DFT results

According to PET-OMAD-S+D3(BJ) (machine-learned potential), C8H6O4 [P-1, no. 2] (at 4 gigapascals) has a mean atomic volume of 7.7 Å³ per atom. When C8H6O4 (P-1) at ambient pressure is measured, the volume is 9.85 Å³/atom (298 K, diffraction).
At the DFT-PBEsol level, CdZn3S3Se [P3m1, no. 156] (remark: doubtful) shows a static relative permittivity of 10.0.
According to DFT-r2SCAN, CrPt6Sn [P4/mmm, no. 123] has a formation enthalpy of -0.34 eV atom⁻¹.
At the PET-MAD-S 1.6 (machine-learned potential) level, Nb7Mo [P4/mmm] shows a mean atomic volume of 17.9 Å³ per atom.
According to HSE12, a sheet of NbSe2Cl2 (+1% in-plane uniaxial strain perpendicular to the shortest lattice vector) has an IP of 6.11 eV.
According to DFT-PBEsol, Pb3Sn2HgS6 [C2/m, no. 12] has a ρ_calc of 7.152 g/cm^3, an average distance from each atom to its closest neighbor of 2.768 angstrom, a unit-cell parameter a of 17.71 angstrom, a b lattice parameter of 4.128 angstrom, a unit cell dimension c of 8.230 angstrom and a lattice angle β of the conventional cell of 104.8 °.
At the DFT-r2SCAN level, NbMoCr2N2 [P4mm, no. 99] (-0.5% (001) biaxial strain) shows a calculated E_gap of 0.00 eV.
According to PBEsol+D3(BJ), indium antimonide [R-3m, no. 166] has a density of states within about 0.2 eV of the Fermi energy of 0.581 states/eV per atom and a Fermi-surface average of v_F of 10.46 10⁵ m/s.
According to MS1, Ba5P2OSe [P4/mmm, no. 123] has a formation enthalpy of -1.66 eV atom⁻¹.
At the vdW-DF level, Ti5Rh3 [Im-3m, no. 229] shows a density of states within about 0.2 eV of the Fermi energy of 1.153 states/eV per atom.
According to MACE-MPA-0 (machine-learned potential), Fe4CoAl5 [P4/mmm, no. 123] has a bulk elastic modulus of 155 GPa.
At the N12 level, TaRuFeIn [F-43m, no. 216] shows a density of states within about 0.2 eV of the Fermi energy of 0.215 states/eV per atom, a Fermi-surface average of v_F of 2.149 10⁵ m/s, a Voigt–Reuss–Hill shear modulus of 108.6 GPa, an E_VRH of 280.3 GPa, an elastic stiffness coefficient c11 of 368.5 GPa and an elastic stiffness coefficient c12 of 150.0 GPa.